Benchmark for LiBa2Cu3O6 (Fmmm)

Volume. Calculations give 13.79 Å³/atom with r²SCAN. Measurements give 14.09 Å³/atom (diffraction).